DFT results

ZnAl4 (R-3m), (0001)-oriented surface / DFT-r2SCAN / surface energy 0.78 J m⁻²
Hf4TlC2Bi3 (R-3m) / DFT-r2SCAN / bulk modulus B 65 GPa
Cu4Hf7S16 (R-3m) / DFT-r2SCAN / average volume per atom 20.6 Å³/atom
Heusler Ru2TiAl (Fm-3m) / DFT-r2SCAN / shear modulus of elasticity 98 GPa / Young's modulus 257 GPa
delta-aluminum oxyhydroxide (Pmn21), (010)-oriented surface / DFT-r2SCAN / E_vac − E_VBM 5.12 eV
Mg2Ni3O6 (C2/m), (10-1) surface / DFT-r2SCAN / surface energy 0.85 J m⁻²
gallium(II) sulfide (GaS) (C2/m) / rev-vdW-DF2 / energy barrier for interlayer sliding 1.47 meV/Å² / sliding barrier ΔE_slide (larger value if there are two inequivalent gaps) 1.47 meV/Å²
DyAl3C3 (Pbca) / r²SCAN+rVV10 / bulk modulus B 171 GPa
Y2Ni (P3m1), (10-11)-oriented surface, NSP calculation / DFT-PBEsol (remark: perhaps lowered by a distortion) / surface energy 1.08 J m⁻²
Zr2As (I4/mmm), (112)-oriented surface / r²SCAN+rVV10 / vacuum work function 3.76 eV
scrutinyite (lead dioxide) / DFT-HSE06 / computed minimum direct band gap 0.29 eV / crystal density 9.81 g/cm³; vs measured: density 9.87 g/cm³ (scrutinyite)
Ca3Zn4 (Immm) / DFT-r2SCAN / formation energy -0.26 eV atom⁻¹
Y8O10(O2)F2 (P-1) / DFT-r2SCAN / net magnetization 0.00 Bohr magnetons per atom
SrPbSi5N8 (Pmn21) / DFT-HSE06 / computed minimum direct band gap 4.01 eV / crystal density 4.96 g/cm³
MnFe6Co (R-3m) / DFT-r2SCAN / average volume per atom 12.0 Å³/atom
WPd12 (Im-3), (310)-oriented surface / DFT-r2SCAN / vacuum work function 4.93 eV
LiMg2Pd2 (I4/mmm) / DFT-r2SCAN / net magnetization 0.00 Bohr magnetons per atom
Al4O2(BO4)(BO3) (Cmc21) / DFT-HSE06 / computed VBM–CBM gap 7.22 eV
La3BN (Pnma) / DFT-r2SCAN / net magnetization 0.20 Bohr magnetons per atom
HfZr2Ge (P42/n) / DFT-PBEsol / average volume per atom 20.1 Å³/atom
Pr2ScNbO7 (Imma) / DFT-r2SCAN / formation energy -3.54 eV atom⁻¹
ZrNi2Si2 (I4/mmm) / r²SCAN with the RPA's correction / RPA-corrected mean E_vac for a set of vacancies 1.68 eV
Re5Ru4Zn6 (P-3c1) / a learned potential, on a structure that the potential relaxed and DFT didn't / MLIP-relaxed volume (no DFT relaxation) 14.28 Å³/atom / MLIP formation energy (MLIP-relaxed structure, no DFT relaxation) -0.002 eV atom⁻¹ / MLP-predicted formation energy with respect to competing phases for a structure relaxed by the MLP only, without DFT 108 meV/atom
strontium orthogermanate (Sr2GeO4) (I4/mmm) / r²SCAN+rVV10 / crystal density 5.75 g/cm³ / formation energy ΔEcp relative to the most competing phases 49 meV/atom / atomisation energy per atom 5.49 eV atom⁻¹
VCr2C (Cmcm) / DFT-r2SCAN / formation energy -0.10 eV atom⁻¹
ScHf2Ge3 (Pnma), (230)-oriented surface / DFT-r2SCAN / vacuum work function 4.23 eV
Nb10ZnAl4 (P2/m), (10-2) surface / DFT-r2SCAN / surface energy 2.38 J m⁻²
BaCo10As6 (Pnma) / DFT-r2SCAN / formation energy -0.22 eV atom⁻¹
strontium germanate (SrGeO3) (Pm-3m) / evGW0 / computed VBM–CBM gap 2.83 eV; vs measured: band gap 2.7 eV (cubic perovskite)
Li29MgZnO(CN2)15(NH2) (Cm) / r²SCAN+rVV10 / single-particle level of the hole polaron measured from the VBM 1.96 eV / self-trapped hole (STH) binding energy 0.97 eV
Mg5TeSe3S (P3m1) / DFT-r2SCAN / crystal density 4.10 g/cm³ / formation energy ΔEcp relative to the most competing phases 57 meV/atom / atomisation energy per atom 3.51 eV atom⁻¹
V12ReOs3 (Pm-3m) / DFT-PBEsol / net magnetization 0.00 Bohr magnetons per atom